Simulation summary

| Crystal | Symmetry | System | Theory | Result | experiment |
|---|---|---|---|---|---|
| Nb3Mo3PtAl | R3 | - | r²SCAN | average DOS within approximately ±0.4 eV of the Fermi level 1.016 states/eV per atom | - |
| Ti8C3N4 | C2/m | - | GGA-PBEsol | average DOS within approximately ±0.4 eV of the Fermi level 0.329 states/eV per atom | - |
| Ti2Ni4CdGa | P4/mmm | Al at the Ga position, 1/4 substitution | HSE | average DOS within approximately ±0.4 eV of the Fermi level 0.558 states/eV per atom | - |
| Zr2PtAu3 | P4mm | - | WC | average DOS within approximately ±0.4 eV of the Fermi level 0.411 states/eV per atom | - |
| RhPtCuAl | F-43m | Ga at the Pt position, 1/8 substitution | r²SCAN | average DOS within approximately ±0.4 eV of the Fermi level 0.280 states/eV per atom | - |
| TaTe2Br2 | C2/m | As at the Te position (4-fold site), 1/16 substitution | rVV10 | average DOS within approximately ±0.4 eV of the Fermi level 0.327 states/eV per atom | - |
| perovskite YRuO3 | - | - | r²SCAN | average DOS within approximately ±0.4 eV of the Fermi level 0.361 states/eV per atom; electron spin polarization in an energy window around EF -73.25 %; maximum local spin moment 0.671 Bohr magnetons | ordered moment 0.33 μB (for Ru, 1.7 K, neutron powder diffraction) |
| Ti3Nb2CN4 | I4mm | neutral vacant Nb site (next to 4 C and 2 N), simulation box of 50 atoms | GGA-PBEsol | average DOS within approximately ±0.4 eV of the Fermi level 0.371 states/eV per atom | - |